With PET-OMat-S (machine-learned potential), we obtain for L12 CoPt3 ((001) biaxial strain, ε = +1.5%) a V/N of 14.8 Å³/atom. Measurements on unstrained CoPt3 (Pm-3m) find a volume of 14.06 Å³/atom (diffraction).